Formula & Symmetry & System & Method & Remark & Result & measured \\
\hline
intermetallic Mo2WAl & Fm-3m & - & PET-OMAD-S (machine-learned potential) & - & lowest optical phonon at the zone centre (negative if imaginary) 145.3 cm⁻¹ & - \\
Na2HfBr2I4 & C2/m & - & HSE06 & - & lowest optical phonon at the zone centre (negative if imaginary) 21.36 cm⁻¹ & - \\
copper(I) gallium oxide & I-42d & - & HSE06 & doubtful: it includes the strain energy of another functional's geometry & formation energy -1.3 eV per atom & - \\
L12 Ni3Ge & - & - & HSE06 & - & calculated band gap 0.0 eV & - \\
monoclinic barium carbonate & - & - & PBEsol & without LO-TO splitting & highest zone-center phonon frequency 1428 cm⁻¹ & BaCO3 (Pnma): highest zone-centre phonon 1520 cm⁻¹ (unpolarised Raman) \\
intermetallic NiRh2 & I4/mmm & - & PBEsol & - & density of states within about 0.2 eV of the Fermi level 1.727 states/eV per atom; mean Fermi velocity 3.388 10⁵ m/s; shear modulus (Hill average) 137.1 GPa; Young's modulus (Hill average) 352.0 GPa; elastic constant C11 460.3 GPa; elastic constant C12 155.1 GPa & - \\
intermetallic TiPt3 & I4/mmm & - & revTPSS & - & density of states within about 0.2 eV of the Fermi level 0.596 states/eV per atom; mean Fermi velocity 3.384 10⁵ m/s & - \\
intermetallic HfNi4Cu & F-43m & fixed TaNi4Cu cell & optB86b-vdW & - & calculated band gap 0.0 eV & - \\
intermetallic Ba4Tl3InBi4 & Cm & fixed Ba4Tl3InSb4 cell & HSE06 & - & calculated smallest direct gap 1.139 eV & - \\
intermetallic CaLaCuGa & F-43m & - & HSE06 & - & density of states within about 0.2 eV of the Fermi level 0.549 states/eV per atom; mean Fermi velocity 4.970 10⁵ m/s; shear modulus (Hill average) 26.25 GPa; Young's modulus (Hill average) 66.53 GPa; elastic constant C11 71.74 GPa; elastic constant C12 35.59 GPa & - \\
manganese nickel tin nitride (MnNi5Sn2N2) & I4/mmm & - & r2SCAN & - & density of states within about 0.4 eV of the Fermi level 0.440 states/eV per atom; spin polarisation near the Fermi level 15.97 %; highest zone-centre vibration of the computed cell 591.7 cm⁻¹; largest spin moment on one atom 2.967 μB & - \\
TiGe3O8 & C222 & - & optB88-vdW & - & volume 11 Å³ per atom & - \\
titanium nickel germanide (TiNiGe) & Pnma & - & PBEsol & - & volume 14 Å³ per atom & - \\
intermetallic Fe3Zn & P4/mmm & - & MACE-MPA-0 (machine-learned potential) & - & lowest optical phonon at the zone centre (negative if imaginary) 107.4 cm⁻¹ & - \\
magnesium lanthanum nickel phosphide (MgLaNi2P2) & P-3m1 & -1.5% biaxial strain parallel to (11-20), zero out-of-plane strain & PBEsol & without LO-TO splitting & highest zone-center phonon frequency 351 cm⁻¹ & - \\
K5NCl2 & R-3m & - & HSE06 & doubtful: it includes the strain energy of another functional's geometry & formation energy -0.7 eV per atom & - \\
NiAs-type NbS & P63/mmc & +2% uniaxial strain along [1-100] & HISS & - & calculated band gap 0.0 eV & - \\
Ge2AlTaO6 & Pmm2 & - & PBEsol & - & calculated band gap 1.9 eV & - \\
Li2O & P42/mnm & +3% biaxial strain in the (001) plane & TASK & - & calculated band gap 5.3 eV & unstrained Li2O (Fm-3m): band gap 8.0 eV (single crystal) \\
ZrSiC2 & P3m1 & external pressure of 10 GPa & HSE06 & - & calculated smallest direct gap 1.334 eV & - \\
indium gallium aluminum arsenide (InGa3Al4As8) & R3m & - & LDA & - & mean electron effective mass 0.05 electron masses & - \\
tantalum niobium tungsten carbide (Ta2NbW3C3) & P3m1 & - & r²SCAN+D3(BJ)-ATM & - & formation energy -0.4 eV per atom & - \\
TiNb3 & Fm-3m & - & r2SCAN & without LO-TO splitting & highest zone-center phonon frequency 214 cm⁻¹ & - \\
indium bismuth telluride (InBiTe2) & R3m & - & AFQMC & - & cohesive energy 2.744 eV/atom & - \\
LuSb2O4Cl & P4/mmm & - & r²SCAN+D3(BJ) & - & lowest optical phonon at the zone centre (negative if imaginary) 75.09 cm⁻¹; mean electronic relative permittivity 5.560; long-wavelength refractive index (mean over directions) 2.358 & - \\
intermetallic BaPtGa3 & I4mm & - & r²SCAN+SOC & - & volume 22 Å³ per atom & - \\
cadmium zinc tin selenide (CdZnSnSe4) & I-4 & - & PBEsol+D3(BJ) & - & mean electron effective mass 0.10 electron masses & - \\
lead gold oxide (Pb5Au2O8) & I4/mmm & - & WC & - & volume 16 Å³ per atom & - \\
SnCN2 & P6_3/mmc & - & LDA & - & volume 15 Å³ per atom & - \\
hafnium tin platinum sulfide (HfSnPtS6) & P3m1 & - & LDA & - & mean electron effective mass 0.49 electron masses & - \\
intermetallic YSc3Cu4 & P4/mmm & - & AM05 & doubtful: it includes the strain energy of another functional's geometry & formation energy -0.2 eV per atom & - \\
Ba2Zn4Bi3P & C222 & +3% biaxial strain in the (001) plane, other dimensions held & PET-MAD-S 1.6 (machine-learned potential) & doubtful: it relaxed to a cell whose proportions differ from the given one's by over 8% & energy relative to the unstrained cell 14.73 meV/atom; mean in-plane stress, positive in tension 2.776 GPa & - \\